We ran PBE+D4 on the (10-11) surface of Au4Ag [R-3m] (7.6 Å film) and found that its theoretical VBM–CBM gap is 0.00 eV.
We ran HSE06 hybrid DFT on YScIn2N4 [C2/m] and found that its theoretical VBM–CBM gap is 2.77 eV.
When a nanosheet of Janus PtSSe [P3m1, trigonal] (layer count 2) is calculated with optB88-vdW, the theoretical VBM–CBM gap is 0.59 eV.
We ran HSE06@PBE on the (11-20) InGaPAs surface [R3m, rhombohedral] (film thickness 6.2 Å) and found that its theoretical VBM–CBM gap is 1.11 eV.
When a (100) film of ThCo2As2 (about 8 Å thick (on the ordered crystal's own axes)) is calculated with DFT (PBEsol), the theoretical VBM–CBM gap is 0.00 eV.
We ran HSE06 hybrid DFT on the (110) surface of Ba2PtH6 [Cmce] (5.4 Å film) and found that its theoretical VBM–CBM gap is 2.94 eV.
When the (001) Ru₂GaBi surface [P2₁, monoclinic] (film thickness 15.2 Å) is calculated with DFT (PBE), the theoretical VBM–CBM gap is 0.00 eV.
When the (10-10) wurtzite BP surface (film thickness 13.9 Å) is calculated with DFT-LDA, the theoretical VBM–CBM gap is 0.45 eV. In the lab, bulk BP (F-43m) shows a band gap of 2.0 eV (298 K).
When the (110) surface of CoNi3B2 [Fmm2] (7.2 Å film) is calculated with WC, the theoretical VBM–CBM gap is 0.00 eV.
We ran WC on TiCo₃N [Pm-3m, cubic] and found that its theoretical VBM–CBM gap is 0.00 eV.
When PtCoCu6 [P4/mmm] is calculated with revPBE, the theoretical VBM–CBM gap is 0.00 eV.
We ran HSE06@PBE on the (100) KAuS surface [Cmcm, orthorhombic] (film thickness 15.7 Å) and found that its theoretical VBM–CBM gap is 2.95 eV.
We ran PBE+D3(BJ) on In₄AsSb₃ [P-43m, cubic] and found that its theoretical VBM–CBM gap is 0.00 eV.
When PtPdNi₂Si₄ [Pm, monoclinic] is calculated with LDA (VWN), the theoretical VBM–CBM gap is 0.00 eV.
When LaI₃ [R-3, rhombohedral] is calculated with PBE+D4, the theoretical VBM–CBM gap is 2.90 eV. Experimentally, LaI3 (Cmcm) has a band gap of 3.3 eV.
We ran PBE0@PBE on rutile-type SiO₂ and found that its theoretical VBM–CBM gap is 7.91 eV. Experiment gives it an optical gap of 8.75 eV (single crystal, 290 K, optical absorption threshold).
We ran r2SCAN+rVV10 on VTaC2 [P-6] and found that its theoretical VBM–CBM gap is 0.00 eV.
We ran HSE06@PBE on the (0001) ilmenite-type LiNbO₃ surface (film thickness 18.9 Å) and found that its theoretical VBM–CBM gap is 5.91 eV. In the lab, bulk LiNbO3 (trigonal, R3c) shows a band gap of 4.2 eV (single crystal).
When the (11-20) KCaCO₃F surface [P-6m2, hexagonal] (film thickness 7.7 Å) is calculated with DFT (PBE), the theoretical VBM–CBM gap is 3.79 eV.
When beta-Sn₃N₄ [P6₃/m, hexagonal] is calculated with HSEsol, the theoretical VBM–CBM gap is 1.31 eV. When Sn3N4 (γ, spinel, Fd-3m) is measured, the band gap is 1.55 eV.
We ran r2SCAN+D3(BJ) on Cs₂PtCl₃Br₃ [R3m, rhombohedral] and found that its theoretical VBM–CBM gap is 2.00 eV.
We ran WC on CoNi₄ [C2/m, monoclinic] and found that its theoretical VBM–CBM gap is 0.00 eV.
When the (010) HfZrO₄ surface [P2₁/m, monoclinic] (film thickness 7.1 Å) is calculated with DFT (PBEsol), the theoretical VBM–CBM gap is 3.46 eV.
We ran DFT (PBEsol) on MnGeCl₆ [R3, rhombohedral] and found that its theoretical VBM–CBM gap is 0.70 eV.
When the (100) CoSbO₄ surface [I-4m2, tetragonal] (film thickness 7.8 Å) is calculated with DFT (PBE), the theoretical VBM–CBM gap is 0.00 eV.
When BiGaO3 [R32] is calculated with HSE03, the theoretical VBM–CBM gap is 2.25 eV.
When Cd₁₀SeSTe₈ [Pm, monoclinic] is calculated with r2SCAN meta-GGA, the theoretical VBM–CBM gap is 0.76 eV.
When SrFe₂As₂ [I4/mmm, tetragonal] is calculated with BLYP (remark: doubtful), the theoretical VBM–CBM gap is 0.00 eV.
When SnPbGe₆Te₈ [Cm, monoclinic] is calculated with revPBE, the theoretical VBM–CBM gap is 0.52 eV.
When ZrO₂ [Pnma, orthorhombic] is calculated with DFT (PBEsol), the theoretical VBM–CBM gap is 4.12 eV. Experiment gives ZrO2 (phase not stated) a band gap of 5.8 eV (gate oxide).
When the (11-20) Ga₂PSb surface [P3m1, trigonal] (film thickness 4.1 Å) is calculated with DFT-LDA, the theoretical VBM–CBM gap is 1.46 eV.
When the (110) surface of zinc-blende GaN [F-43m] (8.1 Å film) is calculated with HSE06@PBE, the theoretical VBM–CBM gap is 2.75 eV. As measured, bulk GaN (zincblende, F-43m) has a band gap of 3.3 eV (0 K).